{"compound": "MgGaAlSnN4", "space_group": "I-4, No. 82", "method": "r²SCAN", "density [g/cm³]": 5.00, "energy above competing phases [meV/atom]": 35, "cohesive energy [eV/atom]": 4.61}
{"compound": "Ti3Os5Ge2 (110) surface", "space_group": "I4/m, No. 87", "method": "r²SCAN", "surface energy [J/m2]": 2.8}
{"compound": "ZnPdO3", "space_group": "R-3, No. 148", "method": "HSE06", "magnetic moment [μB/atom]": 0.0}
{"compound": "CoPt2Cu", "space_group": "R-3m, No. 166", "system": "neutral Va_Co defect", "method": "r²SCAN", "change of the net moment by a vacancy [μB]": -2.02}
{"compound": "PdIn2O4", "space_group": "P21/c", "method": "the study of doping limits (r2SCAN+rVV10, against HSE06's band edges)", "p-type doping limit above the valence-band top [eV]": 0.22, "n-type doping limit below the conduction-band bottom [eV]": -0.08}
{"compound": "Ta4C3", "space_group": "P6_3/mmc, No. 194", "method": "r²SCAN", "density [g/cm³]": 14.51, "energy above competing phases [meV/atom]": 37, "cohesive energy [eV/atom]": 8.49, "states at Fermi level [per eV per atom]": 0.23}
{"compound": "Y2C", "space_group": "R-3m, No. 166", "method": "PBEsol", "magnetic moment [μB/atom]": 0.1}
{"compound": "WC-type MoN", "space_group": "P-6m2", "system": "(10-11) surface", "method": "r²SCAN", "surface energy [J/m2]": 1.8}
{"compound": "K2(NO2)(NO3)", "space_group": "P-1", "system": "(101) surface", "method": "r²SCAN", "ionization potential [eV]": 5.1}
{"compound": "pyrochlore Nd2Pt2O7", "method": "r²SCAN", "volume [Å³/atom]": 13, "lab value": "volume = 12.80 Å³/atom (diffraction)"}
{"compound": "Cu2Nb3O10", "space_group": "P2_1/c, No. 14", "method": "r²SCAN", "volume [Å³/atom]": 11}
{"compound": "CsTh2Te3", "space_group": "P-3m1", "method": "PBEsol", "bulk modulus [GPa]": 42}